| Crystal | Symmetry | Case | Functional | Remark | Result | observed |
|---|---|---|---|---|---|---|
| NbPt2 | Cmcm | - | hybrid DFT (HSE06) | - | density of states within about 0.2 eV of the Fermi energy 0.327 states/eV per atom | - |
| AlCuIrNb | F-43m | - | DFT (r2SCAN) | doubtful: the gap is so narrow that the bands may be crossed or inverted | theoretical minimum direct band gap 1.082 eV | - |
| ordered In0.8Al0.2As | I-4m2 | in the unit cell of In4AlP5 | DFT-PBEsol | - | theoretical electronic band gap 0.56 eV | - |
| marcasite-type ruthenium dinitride | - | +1.5% uniaxial strain parallel to [001] | DFT (r2SCAN) | - | E(ε) − E(0) 2.307 meV atom⁻¹; uniaxial stress σ (positive in tension) 5.509 GPa | - |
| IrPdGeSi | Cmmm | - | r2SCAN+SOC | - | theoretical electronic band gap 0.00 eV | - |
| Pd2LaCaAs2 | P-3m1 | - | DFT-PBEsol | - | V/N 21.2 Å3/atom | - |
| LiHfNO | Pmmn | - | DFT (r2SCAN) | - | V/N 10.6 Å3/atom | - |
| Al4AuPt5Ca2 | Cmmm | +1.5% uniaxial strain parallel to [001] | DFT (r2SCAN) | doubtful | density of states within about 0.4 eV of the Fermi energy 0.296 states/eV per atom; E(ε) − E(0) 2.943 meV atom⁻¹ | - |
| ordered Ba0.2Ca0.8Te | C2/m | ε_biax = -4.5% in the (001) plane, all other strains zero | hybrid DFT (HSE06) | - | theoretical electronic band gap 1.75 eV | - |
| SnSi5 | P3m1 | -1.5% biaxial strain in the (0001) plane | mBEEF | - | E(ε) − E(0) 7.028 meV atom⁻¹; half-trace of the in-plane stress tensor (compression negative) -3.158 GPa | - |
| cobalt disilicide | I4/mcm | - | GFN1-xTB (tight binding) | - | V/N 13.1 Å3/atom | CoSi2 (Fm-3m): volume = 12.87 Å³/atom (diffraction) |
| BCl | P42/nmc | - | DFT (LDA) | without LO-TO splitting | maximum zone-center phonon frequency (no LO-TO splitting) 1379 cm-1 | highest zone-centre phonon = 1302 cm⁻¹ (Raman and infrared spectroscopy) |
| ordered Al2Se0.5S2.5 | P1 | - | DFT-PBEsol | - | bulk elastic modulus 32 GPa | - |
| HgSbP | Cm | +1.6% uniaxial strain along [010] | HSE06+D3(BJ) | - | theoretical electronic band gap 0.00 eV | - |
| BiInCdMg | Pmmm | - | MACE-MPA-0 (machine-learned potential) | doubtful: it relaxed to a cell whose proportions differ from the given one's by over 8% | VRH shear modulus G 8.21 GPa; E_Hill 23.17 GPa; ν (Hill average) 0.411; v_L (polycrystal) 2.720 km/s; polycrystalline transverse sound velocity 1.059 km/s; Debye characteristic temperature from elastic data 120.5 K | - |
| Zn3Si | Pmmm | - | DFT-PBEsol | - | theoretical electronic band gap 0.00 eV | - |